Simulation summary

B2Ir2Ru (space group R3m) was studied in DFT-r2SCAN, where its cell volume per atom equals 11.2 Å^3/atom.

Within DFT-r2SCAN, CsHO4S (space group P1) is found to have a cell volume per atom of 16.3 Å^3/atom. In experiments on CsHO4S (P21/c), the volume is 16.31 Å³/atom (diffraction).

PdTeS (space group Pca21) was studied in r²SCAN+rVV10, where its cell volume per atom equals 23.1 Å^3/atom.

Within r²SCAN+U, FeKO3 (space group P6_3/mmc) is found to have a cell volume per atom of 13.9 Å^3/atom.

NiSiTa4 (space group P4/mcc) was studied in DFT-r2SCAN, where its cell volume per atom equals 15.8 Å^3/atom.

Within DFT-r2SCAN, GaLa3P2Pd3 (space group P6_3/mmc) is found to have a cell volume per atom of 21.9 Å^3/atom.

V2Ru (space group I4/mmm) was studied in DFT-r2SCAN, where its cell volume per atom equals 13.2 Å^3/atom.

Li3RuRh (space group R3m) was studied in DFT-r2SCAN, where its cell volume per atom equals 14.0 Å^3/atom.

Within DFT-r2SCAN, CrF6LiV (space group P4_2nm) is found to have a cell volume per atom of 11.1 Å^3/atom.

Within DFT-r2SCAN, Ac2GaRbS5 (space group I4/mcm) is found to have a cell volume per atom of 26.7 Å^3/atom.

Within DFT-PBE, Ga5Os3Y4 (space group Amm2) is found to have a cell volume per atom of 18.6 Å^3/atom.

Within r²SCAN+rVV10, alpha-O5SV is found to have a cell volume per atom of 10.7 Å^3/atom. In the lab, O5SV (P4/n) shows a volume of 11.48 Å³/atom (diffraction).

Within DFT-r2SCAN, In3KSn (space group P4/nmm) is found to have a cell volume per atom of 31.0 Å^3/atom.

Within DFT-PBE, B2 AlMo is found to have a cell volume per atom of 15.3 Å^3/atom.

Within DFT-r2SCAN, H7Mg2Mn (space group P-42_1m) is found to have a cell volume per atom of 7.3 Å^3/atom.

Li2ZnSiO4 (space group Pmn21) was studied in DFT-r2SCAN, where its cell volume per atom equals 10.1 Å^3/atom.

Ba6NiZn3 (space group C2/m) was studied in DFT-r2SCAN, where its cell volume per atom equals 41.0 Å^3/atom.

CoGa2Mg (space group P2_1/c) was studied in DFT-PBE, where its cell volume per atom equals 15.4 Å^3/atom.

CuP2ScSe6 (space group P-31c) was studied in r²SCAN+rVV10, where its cell volume per atom equals 23.2 Å^3/atom.

BeCu (space group Pm-3m) was studied in r²SCAN+rVV10, where its cell volume per atom equals 9.5 Å^3/atom. In experiments on it, the volume is 9.82 Å³/atom (diffraction).

BiKO6Ti2 (space group I4mm) was studied in DFT-PBE, where its cell volume per atom equals 14.1 Å^3/atom.

Within r²SCAN+rVV10, LiCuNb2Se4 (space group Pnnm) is found to have a cell volume per atom of 17.6 Å^3/atom.

Within r²SCAN+rVV10, CaF4Hg (space group I4_1/amd) is found to have a cell volume per atom of 13.7 Å^3/atom.

As8Mg9Sr3 (space group P-3m1) was studied in DFT-r2SCAN, where its cell volume per atom equals 24.2 Å^3/atom.

AgH6P3 (space group I2_12_12_1) was studied in DFT-r2SCAN, where its cell volume per atom equals 16.9 Å^3/atom.

Within DFT-r2SCAN, La2MgSi2 (space group P4/mbm) is found to have a cell volume per atom of 25.5 Å^3/atom.

Within r²SCAN+rVV10, Pt2SnGeTe2 (space group P-1) is found to have a cell volume per atom of 22.7 Å^3/atom.

Within DFT-r2SCAN, AlCdCsTe3 (space group C222_1) is found to have a cell volume per atom of 39.8 Å^3/atom.

Within DFT-r2SCAN, B4FeTh (space group P4/mmm) is found to have a cell volume per atom of 10.6 Å^3/atom.

Within DFT-r2SCAN, B2C2Ce (space group P4/mbm) is found to have a cell volume per atom of 11.0 Å^3/atom. Experimentally, it has a volume of 11.22 Å³/atom (diffraction).

Ce2Mg15Ni2 (space group Cmmm) was studied in DFT-r2SCAN, where its cell volume per atom equals 22.5 Å^3/atom.

Within DFT-r2SCAN, trigonal Cl9Cs3Sb2 (space group P-3m1) is found to have a cell volume per atom of 33.8 Å^3/atom. Measurements on Cl9Cs3Sb2 (P321) find a volume of 33.68 Å³/atom (diffraction).